DFT results

With DFT-PBE, we obtain for tetragonal YNi2Si2 (space group I4/mmm, no. 139) a cell length a of 3.970 Å and a c lattice constant of 9.549 Å. Experiment gives it a = 3.959, c = 9.55 Å (diffraction).
With DFT-PBEsol, we obtain for NiAl3 (space group C2/m) a cell length a of 8.859 Å, a cell parameter along the b axis of 2.797 Å, a c lattice constant of 4.600 Å, a calculated density of 4.163 g cm⁻³, a nearest-neighbor distance averaged over all atoms of 2.564 Å and a lattice angle β of the conventional cell of 102.2 degrees. As measured, NiAl3 (Pnma) has a density of 4 g/cm³.
Calculations on an Al-for-Zn substitution (Al_Zn) in trigonal ordered Cd0.5Zn0.5Te (space group P3m1, no. 156) (under +1.5% of biaxial strain in the (0001) plane, 1 in 9) with DFT-PBEsol yield a cell length a of 4.476 Å, a c lattice constant of 7.278 Å, an average of the 4 shortest interatomic distances from the doping site of 2.705 Å and a relative variation of the volume per atom of 0.102 %.
Calculations on Mn substituting for Si (next to 4 Ge) in Ge2Si (space group C2/m) (25% Mn) with DFT-r2SCAN yield a cell length a of 20.83 Å, a cell parameter along the b axis of 3.960 Å, a c lattice constant of 6.858 Å, an average of the 4 shortest interatomic distances from the doping site of 2.449 Å and a relative variation of the volume per atom of 1.603 %.
With DFT-PBE, we obtain for orthorhombic ordered In0.5Al0.5As0.5Sb0.5 (space group Pmm2, no. 25) a cell length a of 4.349 Å, a cell parameter along the b axis of 4.396 Å and a c lattice constant of 6.205 Å.
Calculations on Ga substituting for Sn in AgSnSe2 (space group R-3m) (1 in 7) with DFT-PBE yield a cell length a of 4.035 Å, a c lattice constant of 19.74 Å, an average of the 6 shortest interatomic distances from the doping site of 2.737 Å and a relative variation of the volume per atom of -1.740 %.
Calculations on monoclinic ordered HfSnS3.5Se0.5 (space group Cm, no. 8) with DFT-r2SCAN yield a cell length a of 12.83 Å, a cell parameter along the b axis of 7.358 Å and a c lattice constant of 7.362 Å.
Calculations on orthorhombic ZnS (zinc sulfide) (space group Imm2, no. 44) (under +0.75% of biaxial strain in the (110) plane) with DFT-PBEsol yield a cell length a of 3.768 Å, a cell parameter along the b axis of 3.818 Å and a c lattice constant of 5.399 Å.
With DFT-PBEsol, we obtain for cubic Li3OCl (lithium oxychloride) (space group Pm-3m, no. 221) a cell length a of 3.841 Å. In experiments on it, a = 3.91 Å (antiperovskite).
With DFT-PBE, we obtain for hcp zinc (space group P6_3/mmc, no. 194) a cell length a of 2.627 Å, a c lattice constant of 5.089 Å, a calculated density of 7.141 g cm⁻³, a nearest-neighbor distance averaged over all atoms of 2.627 Å and a shortest interatomic distance of 2.627 Å. Measurements on Zn (P63/mmc) find a = 2.665, c = 4.947 Å (hcp, 298 K) and a density of 7.14 g/cm³ (distorted hcp, 298 K).
With DFT-PBE, we obtain for trigonal TaMoN2 (space group P-3m1, no. 164) a cell length a of 2.894 Å, a c lattice constant of 5.786 Å, a calculated density of 12.07 g cm⁻³, a nearest-neighbor distance averaged over all atoms of 2.207 Å and a shortest interatomic distance of 2.205 Å.
With DFT-PBE, we obtain for orthorhombic ordered PbS0.6Se0.4 (space group Imm2, no. 44) a cell length a of 4.303 Å, a cell parameter along the b axis of 21.54 Å, a c lattice constant of 6.112 Å, a calculated density of 7.562 g cm⁻³, a nearest-neighbor distance averaged over all atoms of 2.978 Å and a shortest interatomic distance of 2.943 Å.
Calculations on GeSi2 (space group C2/c) with DFT-PBE yield a cell length a of 11.75 Å, a cell parameter along the b axis of 6.787 Å, a c lattice constant of 7.568 Å, a calculated density of 3.314 g cm⁻³, a nearest-neighbor distance averaged over all atoms of 2.380 Å and a lattice angle β of the conventional cell of 121.2 degrees.
Calculations on orthorhombic Ti2CSi (space group Pmc2_1, no. 26) with DFT-PBEsol yield a cell length a of 3.166 Å, a cell parameter along the b axis of 4.684 Å, a c lattice constant of 6.261 Å, a calculated density of 4.859 g cm⁻³, a nearest-neighbor distance averaged over all atoms of 2.186 Å and a shortest interatomic distance of 2.036 Å.
Calculations on Ba2LaCu3O6 (space group P4/mmm) with DFT-PBEsol yield a cell length a of 3.894 Å and a c lattice constant of 11.95 Å.
Calculations on Ge substituting for Al in Ag2InAlSe4 (space group I-4) (1 in 4) with DFT-PBEsol yield a cell length a of 5.996 Å, a c lattice constant of 11.53 Å, an average of the 4 shortest interatomic distances from the doping site of 2.512 Å and a relative variation of the volume per atom of 1.024 %.
With DFT-PBEsol, we obtain for trigonal ZrSiC2 (space group P3m1, no. 156) a cell length a of 3.299 Å, a c lattice constant of 11.16 Å, a calculated density of 4.527 g cm⁻³, a nearest-neighbor distance averaged over all atoms of 1.988 Å and a shortest interatomic distance of 1.887 Å.
With DFT-PBE, we obtain for tetragonal TiHfCN (space group P4/mmm, no. 123) a cell length a of 3.137 Å, a c lattice constant of 4.493 Å, a calculated density of 9.476 g cm⁻³, a nearest-neighbor distance averaged over all atoms of 2.219 Å and a shortest interatomic distance of 2.219 Å.
With DFT-PBE, we obtain for a Ge-for-Sb substitution (Ge_Sb) (next to 2 Al and 2 In) in tetragonal ordered In0.25Ga0.25Al0.5Sb (space group P-4m2, no. 115) (12.5% Ge) a cell length a of 4.401 Å, a c lattice constant of 12.71 Å, an average of the 4 shortest interatomic distances from the doping site of 2.598 Å and a relative variation of the volume per atom of -2.578 %.
With DFT-r2SCAN, we obtain for a P-for-Te substitution (P_Te) in a sheet of Hf3S2Se2Te2 (1 in 6) a cell length a of 3.730 Å, a cell parameter along the b axis of 19.63 Å, a geometric thickness (center to center of the outermost atoms) of 3.843 Å, an average of the 3 shortest interatomic distances from the doping site of 2.507 Å and a per-atom area change ΔA/A_0 of -1.683 %.
Calculations on N substituting for C in TiNbC2 (space group R-3m) (1 in 14) with DFT-PBE yield a cell length a of 3.119 Å, a c lattice constant of 15.26 Å, an average of the 6 shortest interatomic distances from the doping site of 2.217 Å and a relative variation of the volume per atom of -0.330 %.
With DFT-PBEsol, we obtain for tetragonal SrCo2As2 (space group I4/mmm, no. 139) a cell length a of 3.909 Å and a c lattice constant of 11.43 Å. Experiment gives it a = 3.955 Å (single crystal, single-crystal XRD).
With DFT-PBE, we obtain for a Cu-for-Fe substitution (Cu_Fe) (next to 8 Pd and 4 Pt) in tetragonal Fe2Pt3Pd3 (space group P4mm, no. 99) (12.5% Cu) a cell length a of 3.898 Å, a c lattice constant of 7.777 Å, an average of the 12 shortest interatomic distances from the doping site of 2.770 Å and a relative variation of the volume per atom of -0.205 %.
With DFT-PBEsol, we obtain for a sheet of Na2ReI6 a cell length a of 7.576 Å, a nearest-neighbor distance averaged over all atoms of 2.821 Å, a geometric thickness (center to center of the outermost atoms) of 3.240 Å and a ⟨d_NN⟩ for I of 2.726 Å.
Calculations on a substitutional Ni dopant (Ni_Ru) in cubic Ru (ruthenium) (space group Fm-3m, no. 225) (1 in 27) with DFT-PBE yield a cell length a of 3.800 Å, an average of the 12 shortest interatomic distances from the doping site of 2.695 Å and a relative variation of the volume per atom of -0.639 %.
Calculations on cubic strontium stannate with DFT-PBEsol yield a cell length a of 4.064 Å, a calculated density of 6.292 g cm⁻³, a nearest-neighbor distance averaged over all atoms of 2.200 Å and a mean Sr–neighbor distance (12 nearest neighbors) of 2.874 Å. In the lab, SrSnO3 (orthorhombic, Pnma) shows a density of 6.56 g/cm³ (powder, X-ray density).
Calculations on a 2D sheet of PtSSe with DFT-PBEsol yield a cell length a of 3.612 Å, a cell parameter along the b axis of 6.263 Å and a geometric thickness (center to center of the outermost atoms) of 2.611 Å.
Calculations on a Si-for-Al substitution (Si_Al) in cubic ordered Ga0.25Al0.75N (space group P-43m, no. 215) (1 in 12) with DFT-PBEsol yield a cell length a of 4.396 Å, an average of the 4 shortest interatomic distances from the doping site of 1.782 Å and a relative variation of the volume per atom of -0.710 %.
Calculations on SnSi5C3Ge3 (space group P1) with DFT-r2SCAN yield a cell length a of 3.552 Å, a cell parameter along the b axis of 6.196 Å and a c lattice constant of 9.536 Å.
With DFT-PBE, we obtain for a Ga-for-Si substitution (Ga_Si) in rhombohedral ordered Sn0.25Si0.25Ge0.5 (space group R3m, no. 160) (1 in 7) a cell length a of 4.162 Å, a c lattice constant of 20.67 Å, an average of the 4 shortest interatomic distances from the doping site of 2.519 Å and a relative variation of the volume per atom of -0.010 %.
Calculations on a Ca-for-Sc substitution (Ca_Sc) (site 2 of 2) in monoclinic Sc4Y3N7 (space group C2/m, no. 12) (12.5% Ca) with DFT-r2SCAN yield a cell length a of 11.03 Å, a cell parameter along the b axis of 3.341 Å, a c lattice constant of 9.973 Å, an average of the 6 shortest interatomic distances from the doping site of 2.437 Å and a relative variation of the volume per atom of 1.861 %.
With DFT (LDA), we obtain for bridgmanite (magnesium metasilicate) (space group Pnma, no. 62) a cell length a of 4.909 Å, a cell parameter along the b axis of 6.863 Å, a c lattice constant of 4.748 Å, a calculated density of 4.169 g cm⁻³, a nearest-neighbor distance averaged over all atoms of 1.826 Å and a shortest interatomic distance of 1.778 Å. In the lab, MgSiO3 (Pnma) shows a = 4.776, b = 4.928, c = 6.897 Å (orthorhombic distorted perovskite, single crystal, 300 K, single-crystal XRD in DAC, on the paper's own axes) and a density of 4.11 g/cm³ (bridgmanite).